Calculated properties

| crystal | space group | system | theory | remark | result | expt. |
|---|---|---|---|---|---|---|
| HgCN2 | P21/c | +2.4% uniaxial strain along [001] | HSE06 | - | calculated smallest direct gap 3.472 eV | - |
| scandium oxide bromide | C2/m, monoclinic | - | r2SCAN+D3(BJ)-ATM | - | volume 19.8 Å³ per atom | ScOBr (Pmmn): volume = 20.36 Å³/atom (293 K, diffraction) |
| AgAu2Al | P63/mmc | - | HSE06 | - | calculated band gap 0.00 eV | - |
| Mg₃Be₃Se₄Te₂ | P3m1, trigonal | - | PET-MAD-S 1.6 (machine-learned potential) | - | shear modulus (Hill average) 24.32 GPa; Young's modulus (Hill average) 62.70 GPa; elastic constant C11 81.95 GPa; elastic constant C12 30.34 GPa; elastic constant C13 27.81 GPa; elastic constant C33 113.5 GPa | - |
| L12 ZrPt₃ | - | biaxially strained by +1.5% in the (001) plane | LDA | - | volume 15.8 Å³ per atom | unstrained ZrPt3 (Pm-3m): volume = 15.88 Å³/atom (diffraction) |
| BaGa₂B₂O₇ | R32, rhombohedral | - | HSE06 | - | calculated band gap 5.72 eV | - |
| CuH2N | P-421m | - | LDA | doubtful: it relaxed to a cell whose proportions differ from the given one's by over 8% | volume 6.6 Å³ per atom | - |
| NaRuF₆ | R-3, rhombohedral | biaxially strained by -1% in the (0001) plane | LDA | - | net moment 0.38 μB per atom | - |
| Ba2BO3Br | P321 | - | optB88-vdW | - | volume 23.8 Å³ per atom | - |
| Ca₆S₅Se | C2/m, monoclinic | - | evGW0@r2SCAN | - | calculated band gap 4.45 eV | - |
| ordered Si₀.₅Sn₀.₅ | R-3m, rhombohedral | -1% strain applied along the [0001] axis | r2SCAN | - | density of states within about 0.2 eV of the Fermi level 0.178 states/eV per atom | - |
| Mg₂Li | C2/c, monoclinic | - | r2SCAN+SOC | - | energy of formation -0.03 eV per atom | - |